First-principles data

A Sn dopant on a Bi site in C15 CsBi2 (1 in 16) was studied in rev-vdW-DF2 (remark: doubtful: it includes the strain energy of another functional's geometry), where its substitution energy equals 0.48 eV.
ζ-Fe2N-type W2C was studied in DFT (PBEsol), where its lattice constant a equals 4.715 Å, its lattice constant b equals 6.045 Å, its lattice constant c equals 5.184 Å, its density equals 17.07 g/cm³, its mean distance to the nearest neighbour equals 2.098 Å and its shortest distance between two atoms equals 2.098 Å. As measured, W2C (Pbcn) has a = 4.719, b = 6.017, c = 5.181 Å (single crystal, single-crystal X-ray diffraction, on the paper's own axes). As measured, W2C (hexagonal) has a density of 17.15 g/cm³ (X-ray).
GaSbSTe2 [Imm2] was studied in PET-OMat-S (machine-learned potential), where its volume equals 26.9 Å³/atom.
Within DFT (PBEsol), TiBiRu2O6 [R3] is found to have a net moment of 0.10 μB/atom.
Within DFT (PBE), an In dopant on a Mn site in thortveitite-type Mn2V2O7 (1 in 6) is found to have a net spin moment of the cell of 26 μB and a largest spin moment on one atom of 4.234 μB.
A sheet of VF4 [P21/c] (2 layers) was studied in PBE+D3(BJ), where its cleavage energy equals 0.17 J/m2.
Within rVV10, a Sb dopant on a Sn site in monoclinic SnGeBr2I2 [P2/m, no. 10] (1 in 4) (remark: doubtful) is found to have a substitution energy of 1.77 eV.
Within DFT (PBE), a neutral Ge vacancy (site 5 of 6) in SiGe [Cm] (36-atom cell, Ge-rich) is found to have a defect formation energy of 3.41 eV.